compound; symmetry; system; method; remark; result; measured
Hf2Nb2N3; I4/mmm; -; HSE06; -; density of states within about 0.2 eV of the Fermi level 0.359 states/eV per atom; -
In2Ga2S3Se; R3m; +2% biaxial strain in the (0001) plane; r²SCAN+D3(BJ); -; strain normal to the (0001) plane -1.327 %; -
L12 NbRh3; -; -3% biaxial strain in the (111) plane, other dimensions held; PBEsol; -; lowest optical phonon at the zone centre (negative if imaginary) 166.3 cm⁻¹; -
BaCd2O3; P-3m1; -; r2SCAN; -; electron effective mass 0.26 electron masses; -
CaLi2InS4; I-42m; -; r²SCAN+D3(BJ); -; formation energy -1.3 eV per atom; -
MoS3; Imma; -; GFN1-xTB (tight binding); without LO-TO splitting; highest zone-center phonon 419 cm⁻¹; -
Ge; -; -; GFN1-xTB (tight binding); -; volume 24 Å³ per atom; volume 22.64 Å³/atom (298 K, diffraction)
MgZn4Se2Te3; R3m; on the lattice of MgCd4Se2Te3; r2SCAN; without LO-TO splitting; highest zone-center phonon 236 cm⁻¹; -
AgAuC2N2S2; Pmn21; -; PBEsol; -; "mean electronic relative permittivity 4.750; long-wavelength refractive index (mean over directions) 2.179"; -
Ti6Nb4CoPd; I4/mmm; +1.5% biaxial strain in the (110) plane; LDA; -; volume 16 Å³ per atom; -
CaPdO3; P63mc; -; HSE06; -; volume 14 Å³ per atom; -
V4Si3Ge; R3; -; r2SCAN; -; "lattice constant a 6.685 Å; lattice constant c 8.282 Å; density 5.606 g/cm³; mean distance to the nearest neighbour 2.395 Å"; -